Computed values

Task: estimate the r2SCAN result for Sr6YRh(BO3)6 (R-3).
Answer: high-frequency dielectric constant ε$_∞$ 3.32, ε$_{ion}$ 6.93, optical index n 1.82, birefringence Δn 0.049, electronic zero-frequency reflectivity R(0) 0.085 and high-frequency polarizability α$_∞$ 41.0 Å³ per formula unit

Task: estimate the HSE06 result for BaCa2Te3 (P-3m1).
Answer: high-frequency dielectric constant ε$_∞$ 5.69, optical index n 2.39, birefringence Δn 0.020, electronic zero-frequency reflectivity R(0) 0.167 and high-frequency polarizability α$_∞$ 31.0 Å³ per formula unit

Task: estimate the HSE06 result for HgP2 (P-3m1).
Answer: high-frequency dielectric constant ε$_∞$ 19.6, optical index n 4.43, birefringence Δn 1.315, electronic zero-frequency reflectivity R(0) 0.399 and high-frequency polarizability α$_∞$ 14.1 Å³ per formula unit

Task: estimate the HSE06 result for alpha-gallium oxide (R$\bar{3}$c).
Answer: high-frequency dielectric constant ε$_∞$ 3.84, optical index n 1.96, birefringence Δn 0.028, electronic zero-frequency reflectivity R(0) 0.105 and high-frequency polarizability α$_∞$ 5.60 Å³ per formula unit
When Ga2O3 (R-3c) is measured, the electronic permittivity is 3.69 (α, corundum). When Ga2O3 (R-3c) is measured, the refractive index is 2.01 (film, 269 nm, at 633 nm, spectroscopic ellipsometry).

Task: estimate the HSE06 result for tetragonal Ba$_2$ThS$_6$ (P4$_2$/nmc).
Answer: high-frequency dielectric constant ε$_∞$ 5.18, optical index n 2.28, birefringence Δn 0.115, electronic zero-frequency reflectivity R(0) 0.152 and high-frequency polarizability α$_∞$ 33.6 Å³ per formula unit

Task: estimate the r2SCAN result for monoclinic La$_2$Ta$_2$O$_7$F$_2$ (C2/m).
Answer: high-frequency dielectric constant ε$_∞$ 4.07, ε$_{ion}$ 23.4, optical index n 2.02, birefringence Δn 0.117, electronic zero-frequency reflectivity R(0) 0.114 and high-frequency polarizability α$_∞$ 22.4 Å³ per formula unit

Task: estimate the HSE06 result for monoclinic CrH$_2$P$_3$O$_{10}$·2H$_2$O (P2/c).
Answer: high-frequency dielectric constant ε$_∞$ 2.49, optical index n 1.58, birefringence Δn 0.055, electronic zero-frequency reflectivity R(0) 0.050 and high-frequency polarizability α$_∞$ 17.8 Å³ per formula unit

Q: What does HSE06 give for tetragonal AgNi$_2$VS$_4$ (P$\bar{4}$2m)?
A: The high-frequency dielectric constant ε$_∞$ is 10.3, the optical index n is 3.21, the birefringence Δn is 1.241, the electronic zero-frequency reflectivity R(0) is 0.275 and the high-frequency polarizability α$_∞$ is 29.9 Å³ per formula unit.

Q: What does HSE06 give for rhombohedral LiHoSe$_2$ (R$\bar{3}$m)?
A: The high-frequency dielectric constant ε$_∞$ is 5.95, the optical index n is 2.44, the birefringence Δn is 0.202, the electronic zero-frequency reflectivity R(0) is 0.175 and the high-frequency polarizability α$_∞$ is 13.6 Å³ per formula unit.

Task: estimate the HSE06 result for monoclinic samarium metaborate (C2/c).
Answer: high-frequency dielectric constant ε$_∞$ 3.05, optical index n 1.75, birefringence Δn 0.090, electronic zero-frequency reflectivity R(0) 0.074 and high-frequency polarizability α$_∞$ 9.58 Å³ per formula unit

Q: What does r2SCAN give for tetragonal Hf$_2$ZrNi$_4$Bi$_4$ (I$\bar{4}$2m)?
A: The high-frequency dielectric constant ε$_∞$ is 20.3, the ε$_{ion}$ is 3.99, the optical index n is 4.51, the birefringence Δn is 0.085, the electronic zero-frequency reflectivity R(0) is 0.406 and the high-frequency polarizability α$_∞$ is 48.2 Å³ per formula unit.

Q: What does HSE06 give for monoclinic Sr$_3$CoIrO$_6$ (C2/c)?
A: The high-frequency dielectric constant ε$_∞$ is 4.40, the optical index n is 2.10, the birefringence Δn is 0.248, the electronic zero-frequency reflectivity R(0) is 0.126 and the high-frequency polarizability α$_∞$ is 18.9 Å³ per formula unit.

Q: What does HSE06 give for tetragonal Ag$_3$F$_4$ (I$\bar{4}$2d)?
A: The high-frequency dielectric constant ε$_∞$ is 4.59, the optical index n is 2.14, the birefringence Δn is 0.438, the electronic zero-frequency reflectivity R(0) is 0.132 and the high-frequency polarizability α$_∞$ is 12.3 Å³ per formula unit.

Q: What does r²SCAN+U and HSE06 give for monoclinic TiV$_3$O$_9$ (Cc)?
A: The high-frequency dielectric constant ε$_∞$ is 4.65, the ε$_{ion}$ is 23.0, the optical index n is 2.16, the birefringence Δn is 0.072, the electronic zero-frequency reflectivity R(0) is 0.134 and the high-frequency polarizability α$_∞$ is 26.3 Å³ per formula unit.

Q: What does HSE06 give for rhombohedral Mg$_2$In$_3$TiS$_8$ (R$\bar{3}$m)?
A: The high-frequency dielectric constant ε$_∞$ is 5.72, the optical index n is 2.39, the birefringence Δn is 0.081, the electronic zero-frequency reflectivity R(0) is 0.168 and the high-frequency polarizability α$_∞$ is 44.8 Å³ per formula unit.

Task: estimate the r2SCAN result for orthorhombic MgGaF$_5$ (C222$_1$).
Answer: high-frequency dielectric constant ε$_∞$ 2.13, ε$_{ion}$ 4.02, optical index n 1.46, birefringence Δn 0.021, electronic zero-frequency reflectivity R(0) 0.035 and high-frequency polarizability α$_∞$ 5.01 Å³ per formula unit